Computed values

hexagonal MgB₂(101̄1) grown on fcc Cu(111)
functional: r2SCAN+rVV10
work of separation W_sep: 2.94 J/m2
shortest distance across the interface: 2.12 Å
contact potential difference: -1.38 eV

Pt on InGaP2(110)
functional: r2SCAN meta-GGA
interfacial energy per unit area (γ_int): -1.47 J/m2

P-6m2 NbN(10-12) on Fm-3m LaN(100)
functional: r2SCAN+rVV10 with HSE06 band edges
remark: this method failed a lab check: a barrier's change between two metals on one substrate
Schottky barrier Φn: -0.593 eV
Schottky barrier Φp: 1.23 eV

C49 ZrSi₂(010) contact to orthorhombic SrZrO₃(010)
functional: r2SCAN+rVV10 with HSE06 band edges
remark: this method failed a lab check: a barrier's change between two metals on one substrate
Schottky barrier Φn: 1.09 eV
Schottky barrier Φp: 4.21 eV

SnS on Cu2WS4
functional: r2SCAN+rVV10
interlayer binding energy: 15.2 meV Å⁻²
interlayer distance d: 3.21 Å
interface dipole (ID): -0.111 eV

Fm-3m Ag(100) on P21/c Ba3P14(011)
functional: r2SCAN+rVV10
shortest distance across the interface: 2.42 Å
dipole-induced potential shift at the interface: 0.513 eV

hexagonal InN(0001)A on cubic HfO₂(111)
functional: r2SCAN+rVV10 with HSE06 band edges
hole barrier from InN into HfO₂: 2.66 eV
electron barrier from HfO₂ into InN: -2.09 eV

tetragonal B₂Ir₅Mg₂Si [P4/mbm]
functional: r2SCAN meta-GGA
V/N: 13 A^3/atom
observed: volume 12.56 Å³/atom (diffraction)

cubic LaZn(110) contact to tetragonal BaTiO₃(100)
functional: r2SCAN+rVV10 with HSE06 band edges
remark: this method failed a lab check: a barrier's change between two metals on one substrate
Schottky barrier Φn: 0.0550 eV
Schottky barrier Φp: 3.23 eV

trigonal Co₂AlSi₂(0001) grown on tetragonal Ti₅Te₄(100)
functional: r2SCAN+rVV10
work of separation W_sep: 0.655 J/m2
shortest distance across the interface: 2.50 Å
contact potential difference: 1.26 eV

MAX-phase Ti₂AlN(0001) grown on cubic BaO(100)
functional: r2SCAN+rVV10
remark: this method failed a lab check: work of separation
work of separation W_sep: 1.25 J/m2

P21/m ZrS3(001) on P-3m1 ZrS2(0001)
functional: r2SCAN+rVV10
work of separation W_sep: 0.256 J/m2
shortest distance across the interface: 3.38 Å
dipole-induced potential shift at the interface: -0.103 eV